Calculated properties

Compound; Space group; Case; Theory; Remark; Result; observed
monoclinic Rh5Ge; C2/m; -; vdW-DF-cx; -; calculated band gap 0.00 eV; -
alpha-quartz silica; -; -; HSE06; -; volume 13.1 Å³ per atom; volume = 12.57 Å³/atom (diffraction)
trigonal TaNbFe4; P-3m1; -; MACE-MPA-0 (machine-learned potential); -; "shear modulus (Hill average) 50.11 GPa; Young's modulus (Hill average) 136.6 GPa; elastic constant C11 228.4 GPa; elastic constant C12 123.4 GPa; elastic constant C13 128.4 GPa; elastic constant C33 288.5 GPa"; -
orthorhombic PuIn2; Cmmm; -; LDA; not the ground state; net moment 0.00 μB per atom; -
hexagonal Ni3In2Bi; P6_3/mmc; -; MACE-MPA-0 (machine-learned potential); -; energy of formation -0.07 eV per atom; -
MoIr; Pnma; -; r2SCAN; doubtful: two programs disagree under PBEsol; "refractive index at 589 nm 4.633; extinction coefficient at 589 nm 3.580; extinction coefficient at 193 nm 2.880"; -
RbCuF6; R-3; -; PBEsol; -; "elastic constant C33 40.92 GPa; elastic constant C44 2.46 GPa; Poisson's ratio (Hill average) 0.399; longitudinal speed of sound in a polycrystal 2.418 km/s; transverse speed of sound in a polycrystal 0.990 km/s; elastic Debye temperature 136.2 K"; -
orthorhombic Sc3SbIn2F14; Imm2; at p = 20 GPa; CHGNet 0.3.0 (machine-learned potential); -; volume 12.7 Å³ per atom; -